formula; symmetry; case; theory; remark; workfunction [eV]; experiment
alpha-Bi2Pd; C2/m; (001) surface, 11.2 Å film; DFT (r2SCAN); -; 4.21; -
Se2 V1; P-3m1; free-standing 2D crystal, 1L; PBE+D3(BJ); -; 4.97; Se2 V1 (P-3m1): work function = 5 eV (film, 1 layer, 300 K, synchrotron photoemission)
C1 Mo1 S1 Ti1; P-6m2; (11-20) slab, thickness t = 6.4 Å; DFT (PBE); -; 4.62; -
Se1 Si1 Zr1; P4/nmm; (100) slab, thickness t = 3.6 Å; DFT (r2SCAN); -; 4.74; -
Al1 B1 Ga1 P3; Imm2; (010) slab, thickness t = 5.4 Å; DFT (PBEsol); -; 5.24; -
Co3 Ge2; P-6m2; (11-20) slab, thickness t = 7.7 Å; DFT (PBE); -; 4.80; -
Bi1 Cu1; P6_3/mmc; (10-10) slab, thickness t = 15.0 Å; DFT (PBEsol); -; 4.06; -
NaLi6Sc; R-3m; (10-10) surface, 4.3 Å film; RPBE; -; 2.14; -
Mo1 Ta1 W1; -; (100)-oriented slab, around 8 Å in thickness, indices relative to the ordered structure's axes; DFT (PBEsol); -; 4.17; -
Co1 Cu1 Si2; -; (010)-oriented slab, around 12 Å in thickness, indices relative to the ordered structure's axes; DFT (LDA); -; 4.28; -
N2 Ti1 Zr1; P-6m2; (11-20) slab, thickness t = 7.7 Å; DFT (PBE); -; 3.60; -
FeCoB; Fmmm; (110) surface, 5.3 Å film; DFT (PBEsol); -; 4.53; -
Ge3 Pb1 Si2; I-4m2; (100) slab, thickness t = 6.2 Å; DFT (PBE); -; 4.34; -
Co1 Te2; Pnnm; (010) slab, thickness t = 12.4 Å; DFT (PBEsol); -; 4.77; -
Ba1 Ni1 S2; P4/nmm; (100) slab, thickness t = 8.7 Å; DFT (PBEsol); -; 4.00; -
Bi1 Sb1 Se3; -; zirconium incorporated on the bismuth sublattice (Zr_Bi) in a sheet, 1 out of 7; DFT (PBEsol); doubtful; 4.34; -
C1 Mo1 W1; P3m1; (11-20) slab, thickness t = 6.1 Å; vdW-DF; -; 4.00; -
C1 Ge1 Si2; P3m1; (11-20) slab, thickness t = 5.1 Å; DFT (PBE); -; 4.70; -
As1 Nb3 P3 Ta1; Cm; (010) slab, thickness t = 6.7 Å; DFT (PBEsol); -; 4.70; -
Ga2 La1 Ni1; Cmmm; (100) slab, thickness t = 10.7 Å; DFT (LDA); -; 4.00; -
Cr1 P1; P6_3/mmc; (11-20) slab, thickness t = 4.5 Å; DFT (LDA); doubtful; 4.82; -
TaNbC2; P4/mmm; (110) surface, 8.9 Å film; DFT (PBE); -; 3.47; -
N1 Ti1; -; (110) slab, thickness t = 9.0 Å; DFT (PBEsol); -; 3.15; N1 Ti1 (Fm-3m): work function = 4.7 eV
half-Heusler HfNiSn; F-43m; (110) slab, thickness t = 10.8 Å; LAK; -; 4.32; -